Calculated properties

We ran HSE06 on monoclinic ordered In0.75Ga0.25P (space group Pm) and found that its calculated bandgap is 1.43 eV. As measured, In0.75Ga0.25P (P63mc) has a band gap of 1.6 eV (nanostructure, 10 K, photoluminescence assigned to band-to-band emission). We ran OFR2 on tetragonal YV2Ge2 (yttrium vanadium germanide) (space group I4/mmm) and found that its calculated bandgap is 0.00 eV. When monoclinic Mg2SnGeAs2P2 (space group C2) is calculated with mBJ, the calculated bandgap is 1.91 eV. When orthorhombic Zn4SSe2Te (space group Pmm2) is calculated with PBE0, the calculated bandgap is 2.66 eV.